Within r2SCAN+rVV10, GeS (space group No. 36) is found to have a calculated bandgap energy of 1.11 eV. In the lab, GeS (orthorhombic) shows a band gap of 1.6 eV (indirect).
Within strained cells' stresses (r2SCAN+rVV10), Mg3Sb2 (space group P-3m1) (temperature: 900, bands: hse06, carriers: holes, doping: 19) is found to have a longitudinal modulus used as AMSET input of 75 GPa.
half-Heusler TaFeSb was studied in AMSET without the carriers' screening of phonons (r2SCAN's bands fitted to HSE06's, with spin-orbit coupling), where its relative contribution of polar optical phonons to hole scattering in the pure crystal at 600 K equals 93 %, its ratio of the maximum p-type power factor along the best axis to the worst-axis power factor at the same carrier concentration (AMSET, 600 K) equals 1.0, its peak thermoelectric power factor (PF) for holes along the most favorable axis calculated with AMSET at 600 K equals 82.6 μW/(cm K²), its electrical conductivity σ computed with AMSET for 10¹⁹ cm⁻³ hole doping at 600 K equals 35 S/cm and its μ_h (p = 10¹⁹ cm⁻³, 600 K, AMSET) equals 22 cm²/Vs.
Within r2SCAN, with independent particles, Ho10Pb4C3 (space group No. 139) is found to have an extinction coefficient κ of the film at a wavelength of 193 nm of 1.90 and a film refractive index at 193 nm of 0.99.
TiWAu (space group No. 129) was studied in r2SCAN meta-GGA, where its heat of formation equals -0.30 eV atom⁻¹.
PrRhGe3 (space group No. 107) was studied in r2SCAN meta-GGA, where its heat of formation equals -0.74 eV atom⁻¹.
Within r2SCAN meta-GGA, KLaTe2 (space group No. 166) is found to have a heat of formation of -1.77 eV atom⁻¹.
Within r2SCAN meta-GGA, LaRhP (space group No. 109) is found to have a volume of 20.6 Å³/atom.
Within r2SCAN meta-GGA, Mn8Ge (space group No. 69) is found to have a heat of formation of -0.04 eV atom⁻¹.
Within r2SCAN, for the best-conducting or the mean polarisation, Sc4PtGa3 (space group No. 229) (remark: above a zero of ε1 at 0.51 eV that is too damped to count) is found to have an E_pl of the lowest plasmon mode (best-conducting or average polarization) of 14.05 eV.
Within r2SCAN meta-GGA, cubic CdTe is found to have an electronic part of the relative permittivity at the r²SCAN level of 7.49. In the lab, CdTe (F-43m) shows an electronic permittivity of 7.21 (sphalerite).
LuSbO4 (space group No. 14) was studied in HSE06 hybrid DFT, where its calculated bandgap energy equals 4.37 eV.
Within HSE06+D3, InS (space group No. 194) is found to have a calculated bandgap energy of 1.70 eV. When InS (orthorhombic, Pnnm) is measured, the band gap is 2.11 eV (single crystal, 10 K, optical absorption).
Within r2SCAN+rVV10, Sr2PCl (space group No. 166) is found to have a heat of formation of -1.98 eV atom⁻¹.
Ag2CdO4 (space group No. 141) was studied in r2SCAN, harmonic, where its RMS displacement of Ag along one axis at 298 K (r2SCAN) equals 0.1009 Å.
double perovskite NiMnIn2O6 was studied in HSE06 hybrid DFT, where its calculated minimum direct band gap equals 3.10 eV, its theoretical density equals 7.06 g/cm³ and its signed distance to the hull of all other phases (positive above) equals 59 meV/atom.
Y2O2(O2) (space group No. 164) was studied in r2SCANh, where its calculated bandgap energy equals 4.44 eV.
YCuSi (space group No. 194) was studied in r2SCAN meta-GGA, where its calculated bandgap energy equals 0.00 eV.
Within r2SCAN meta-GGA, HfZrN (space group No. 156) is found to have a maximum local magnetic moment of 0.04 Bohr magnetons, a magnetisation μ_0M of 0.05 T and a magnitude of the spin polarisation P at the Fermi energy of 14 %.
Within r2SCAN with independent particles and HSE06's gap, calcite-type AlBO3 (space group No. 167) is found to have an Abbe number V_d of 93.5, a difference in optical absorption threshold between polarizations of 0.11 eV, an ε_∞ (IPA) of 2.92, a maximum theoretical power conversion efficiency (PCE) of a solar absorber layer 500 nm thick of 0.0 % and a linear absorption coefficient at a wavelength of 589 nm of 0.00 per μm.
Within r2SCAN+rVV10, Cu2ZnGeTe2S2 (space group P21212) is found to have a magnetic moment of 0.00 Bohr magnetons per atom.
Ti6Ir7Ga16 (space group No. 225) was studied in r2SCAN meta-GGA, where its theoretical density equals 10.24 g/cm³, its signed distance to the hull of all other phases (positive above) equals 74 meV/atom, its atomization energy per atom equals 4.81 eV atom⁻¹ and its total DOS at the Fermi energy equals 0.41 per eV per atom.
Within Boltzmann equation in the hybrid HSE06, AgIn5Se8 (space group P-42m) (temperature: 300) is found to have a HSE06-BTE ⟨κ_l⟩ at 300 K of 2.53 W/m-K, a lattice thermal conductivity along the least conductive direction at 300 K (BTE, HSE06) of 1.42 W/m-K, a max/min LTC anisotropy at 300 K (DFT-HSE06 + BTE) of 2.17, an average phonon broadening relative to mode frequency at 300 K from the BTE with the HSE06 hybrid functional of 1.95 % and a fractional contribution of the wave-like channel to κ_ph at T = 300 K (BTE, HSE06 force constants) of 4.01 %.
Rb2SiAs2 (space group No. 72) was studied in DD-RSH-CAM with spin-orbit coupling, where its calculated bandgap energy equals 2.16 eV.
Within HSE06, on the structure from r2SCAN+U, In2V2O7 (space group C2/m) is found to have an ε_∞ of 5.41.
Within r2SCAN+rVV10, LaSnO (space group No. 129) is found to have a bulk modulus B_0 of 75 GPa.
The (0001) surface of Hg2In2Te (space group R-3m) was studied in r2SCAN+rVV10, where its surface energy σ equals 0.58 J/m².
Within r2SCAN meta-GGA, Y4ZnSi3 (space group Pmm2) is found to have a theoretical density of 4.70 g/cm³, a signed distance to the hull of all other phases (positive above) of 5 meV/atom, an atomization energy per atom of 4.78 eV atom⁻¹ and a total DOS at the Fermi energy of 0.48 per eV per atom.
Within r2SCAN meta-GGA, the (112) surface of Ta3Mo (space group Immm) is found to have an electron work function of 4.77 eV.
Sr3CaSn4O12 (space group No. 6) was studied in HSE06 hybrid DFT, where its calculated minimum direct band gap equals 3.81 eV, its theoretical density equals 6.20 g/cm³ and its signed distance to the hull of all other phases (positive above) equals 8 meV/atom.
Within DFT (PBEsol), CuHg3Se4 (space group No. 121) is found to have a theoretical density of 7.81 g/cm³, a signed distance to the hull of all other phases (positive above) of 23 meV/atom and a total DOS at the Fermi energy of 0.40 per eV per atom.
Within DFT (PBEsol), the (10-10) surface of TiVGaN (space group P63mc) is found to have an electron work function of 3.93 eV.